{"compound": "KSc₃Te₅", "space_group": "C2/m", "method": "r2SCAN+rVV10", "EFG tensor eigenvalue V_zz for K [×10²¹ V/m²]": -0.87, "quadrupole asymmetry parameter for potassium": 0.28, "magnitude of C_Q(K) [MHz]": 1.27, "highest nuclear quadrupole resonance frequency of potassium [MHz]": 0.641}
{"compound": "calcium thiogallate", "space_group": "P2₁/c", "method": "r2SCAN shifted to the HSE06 gap", "direct absorption onset at α = 1 μm⁻¹ [eV]": 4.07, "computed absorption onset relative to the band gap [eV]": 0.53, "direct absorption onset at α = 10 μm⁻¹ [eV]": 4.58, "direct absorption coefficient at 589 nm [per μm]": 0.00, "limiting efficiency of a 0.5-micrometre-thick solar cell based on the direct absorption spectrum [%]": 0.1}
{"compound": "Tl₃Ca₂SbO₆", "space_group": "C2/m", "system": "Sb-121 Mossbauer data", "method": "r2SCAN", "isomer shift at Sb nuclei (InSb standard) [mm/s]": 7.33, "Sb quadrupole coupling constant [mm/s]": -3.12, "EFG tensor eigenvalue V_zz for Sb [×10²¹ V/m²]": 7.12, "quadrupole asymmetry parameter for antimony": 0.42}
{"compound": "PdInGa₃", "space_group": "P2₁/m", "method": "r2SCAN", "EFG tensor eigenvalue V_zz for Pd [×10²¹ V/m²]": -3.96, "quadrupole asymmetry parameter for palladium": 0.38, "magnitude of C_Q(Pd) [MHz]": 63.1, "highest nuclear quadrupole resonance frequency of palladium [MHz]": 18.4, "EFG tensor eigenvalue V_zz for In [×10²¹ V/m²]": 10.1, "quadrupole asymmetry parameter for indium": 0.77}
{"compound": "Sr₃Pd₄Si₂", "space_group": "C2/m", "method": "r2SCAN", "elastic tensor component C44 [GPa]": 26.8, "elastic tensor component C55 [GPa]": 23.1, "elastic tensor component C66 [GPa]": 12.6, "elastic tensor component C15 [GPa]": -6.0, "elastic tensor component C25 [GPa]": -9.9, "elastic tensor component C35 [GPa]": 5.0}
{"compound": "Mg₂PdAl₃", "space_group": "P6₃/mmc", "method": "r2SCAN", "ħω_p [eV]": 5.27, "√⟨v_F²⟩ [×10⁵ m/s]": 8.56, "electrical resistivity times electron MFP [×10⁻¹⁶ Ω m²]": 15.8, "ħω_p,min [eV]": 4.97, "maximum plasma energy ħω_p [eV]": 5.41, "resistivity–mean free path product along the best axis [×10⁻¹⁶ Ω m²]": 15.3}
{"compound": "C3H9HgI3S", "space_group": "P21/c", "method": "r2SCAN+rVV10", "⟨q_Bader⟩(Hg) [e]": 0.45, "⟨q_Bader⟩(C) [e]": -0.18, "⟨q_Bader⟩(H) [e]": 0.10, "⟨q_Bader⟩(S) [e]": 0.39, "⟨q_Bader⟩(I) [e]": -0.40}
{"compound": "MgPt4CuAl2", "space_group": "R-3m", "method": "r2SCAN", "ρλ product along the least favorable axis [×10⁻¹⁶ Ω m²]": 9.44}
{"compound": "tysonite lanthanum trifluoride", "space_group": "P3̄c1", "method": "GW (G0W0 from r2SCAN)", "computed band gap E_g [eV]": 11.8, "measured": "optical gap = 10.1 eV (295 K, synchrotron VUV absorption edge)"}
{"compound": "Nb₂Al₃", "space_group": "Fdd2", "method": "r2SCAN", "EFG tensor eigenvalue V_zz for Nb [×10²¹ V/m²]": -3.63, "quadrupole asymmetry parameter for niobium": 0.46, "magnitude of C_Q(Nb) [MHz]": 28.1, "highest nuclear quadrupole resonance frequency of niobium [MHz]": 4.60}
{"compound": "KInCl2", "space_group": "P4/mmm", "method": "r2SCAN+rVV10", "energy above the convex hull [meV/atom]": 76, "cohesive energy of the solid [eV/atom]": 3.15, "volumetric mass density [g cm⁻³]": 3.02}
{"compound": "CaAg3F6", "space_group": "Cmmm", "method": "r2SCAN", "⟨q_Bader⟩(Ag) [e]": 0.92, "⟨q_Bader⟩(Ca) [e]": 1.70, "⟨q_Bader⟩(F) [e]": -0.74}
{"compound": "Sc₇Ir₂Se₂", "space_group": "Imm2", "method": "r2SCAN", "modulus of rigidity (G) [GPa]": 40.8, "Young modulus [GPa]": 107, "Poisson's ratio σ": 0.31, "volumetric mass density [g cm⁻³]": 6.37, "K [GPa]": 92.3, "Ranganathan–Ostoja-Starzewski anisotropy index": 0.37}
{"compound": "Ni₅Ru", "space_group": "Cmmm", "method": "r2SCAN", "V/N [A^3/atom]": 11}
{"compound": "Zn3Ga3Al2", "space_group": "P-1", "method": "r2SCAN", "elastic tensor component C44 [GPa]": 9.3, "elastic tensor component C55 [GPa]": 15.5, "elastic tensor component C66 [GPa]": 14.4, "elastic tensor component C14 [GPa]": 0.8, "elastic tensor component C15 [GPa]": 16.5, "elastic tensor component C16 [GPa]": 5.6}
{"compound": "PdAuZn", "space_group": "Cm", "method": "r2SCAN", "enthalpy of formation [eV/atom]": -0.4}
{"compound": "Sr₂Rh₃AuSn₄", "space_group": "P4̄m2", "method": "r2SCAN", "imaginary part of the interband dielectric function at 3 eV": 6.1, "imaginary part of the interband dielectric function at 5 eV": 6.4}
{"compound": "PrBe₁₃", "space_group": "Fm3̄c", "method": "r2SCAN", "remark": "metallic, and in good metals electrons carry most of the heat", "ratio of bulk modulus to shear modulus": 0.88, "longitudinal speed of sound [km s⁻¹]": 9.47, "shear-wave speed c_s [km s⁻¹]": 6.36, "Debye velocity [km s⁻¹]": 6.95, "θ_D [K]": 964, "κ_ph,min [W m-1 K-1]": 2.7}
{"compound": "Y₅Si₂As₂", "space_group": "Cmce", "method": "r2SCAN", "⟨q_Bader⟩(Y) [e]": 1.58, "⟨q_Bader⟩(Si) [e]": -2.01, "⟨q_Bader⟩(As) [e]": -1.95}
{"compound": "KCr(SO4)2", "space_group": "P-3", "method": "r2SCAN+U", "ratio of bulk modulus to shear modulus": 1.08, "longitudinal speed of sound [km s⁻¹]": 4.78, "shear-wave speed c_s [km s⁻¹]": 3.08, "Debye velocity [km s⁻¹]": 3.38, "θ_D [K]": 426, "κ_ph,min [W m-1 K-1]": 1.1}
{"compound": "FrRb2F3", "space_group": "Immm", "method": "r2SCAN", "energy above the convex hull [meV/atom]": 15, "volumetric mass density [g cm⁻³]": 5.05, "spin-orbit-corrected formation energy per atom [eV/atom]": -2.820}
{"compound": "Y2Rh3AuGe4", "space_group": "P-4m2", "method": "r2SCAN", "density of states at the Fermi level with spin-orbit coupling [per eV per atom]": 0.53}
{"compound": "Mn₂Au₄Zn₃", "space_group": "C2/m", "method": "r2SCAN", "ħω_p [eV]": 4.96, "√⟨v_F²⟩ [×10⁵ m/s]": 6.17, "electrical resistivity times electron MFP [×10⁻¹⁶ Ω m²]": 13.8, "ħω_p,min [eV]": 4.41, "maximum plasma energy ħω_p [eV]": 5.21, "resistivity–mean free path product along the best axis [×10⁻¹⁶ Ω m²]": 12.5}
{"compound": "Sr2AgSn", "space_group": "P4/mmm", "method": "r2SCAN", "⟨q_Bader⟩(Sr) [e]": 1.32, "⟨q_Bader⟩(Ag) [e]": -1.04, "⟨q_Bader⟩(Sn) [e]": -1.60}
{"compound": "ScPaSe4", "space_group": "C2/m", "method": "r2SCAN+rVV10", "CBM effective mass [mₑ]": 5.20}
{"compound": "C₇H₆Cl₂O₃S", "space_group": "P1̄", "method": "r2SCAN+rVV10", "enthalpy of formation [eV/atom]": -0.3}
{"compound": "Y2NbIr4Si3", "space_group": "P-4m2", "method": "r2SCAN", "average interband dielectric loss factor ε″ over the 800–2500 nm band": 25}
{"compound": "Hf4PSe5", "space_group": "C2/m", "method": "r2SCAN", "ħω_p [eV]": 2.74, "√⟨v_F²⟩ [×10⁵ m/s]": 4.86, "electrical resistivity times electron MFP [×10⁻¹⁶ Ω m²]": 34.2, "ħω_p,min [eV]": 1.52, "maximum plasma energy ħω_p [eV]": 3.81, "resistivity–mean free path product along the best axis [×10⁻¹⁶ Ω m²]": 18.5}
{"compound": "ZrTaNi6", "space_group": "P-6m2", "method": "r2SCAN", "Zr 4d partial density of states at the Fermi level per eV per Zr atom": 0.29, "Ta 5d partial density of states at the Fermi level per eV per Ta atom": 0.58, "Ni 3d partial density of states at the Fermi level per eV per Ni atom": 0.31}
{"compound": "NiPt₄Ag", "space_group": "P4/mmm", "method": "r2SCAN", "V/N [A^3/atom]": 15}
{"compound": "TlPdCl₆", "space_group": "C2/m", "method": "r2SCAN+rVV10", "effective mass of holes in the [101̄] direction [mₑ]": 2.0, "m_h* at 2° from [101] [mₑ]": 20}
{"compound": "Sr₃LaAg₄", "space_group": "P4/mmm", "method": "r2SCAN", "K_0 [GPa]": 35}